Task: estimate the r²SCAN result for the indium gallium zinc oxide InGaZnO4 (R3m) (uniaxially strained by -2% along [0001]).
Answer: lowest optical phonon at the zone centre (negative if imaginary) 90.99 cm⁻¹, mean lattice thermal conductivity at 300 K 21.23 W/(m K), lattice thermal conductivity across the c axis at 300 K 23.25 W/(m K) and mean lattice thermal conductivity at 300 K with a single isotope of each element 21.66 W/(m K)

Task: estimate the GW (G₀W₀@PBE) result for the gallium tantalum oxide GaTaO4 (Cmmm) (uniaxial ε_[100] = +3%, ε⊥ = 0).
Answer: calculated band gap 3.30 eV
In the lab, unstrained GaTaO4 (P2/c) shows a band gap of 4.61 eV (powder, diffuse reflectance).